Compound & Space group & experiment & Method & Remark & Result \\
\hline
NaCl-type YbP & - & bulk modulus 104 GPa (295 K, synchrotron powder X-ray diffraction under pressure) & r²SCAN+D4 & - & bulk modulus B0 78 GPa \\
orthorhombic ZnDyCsTe3 & Cmcm & volume 35.46 Å³/atom (153 K, diffraction) & BEEF-vdW & - & atomic volume 38 A^3/atom \\
Co2B & I4/mcm & a = 5.02, c = 4.22 Å (tetragonal CuAl2-type) & HSEsol & - & unit-cell edge length a 4.873 Å; c lattice constant 4.269 Å \\
Cu4O3 & I41/amd & - & HSE06+D3 & in its own antiferromagnetic order & magnetization M 0.0 Bohr magnetons per atom \\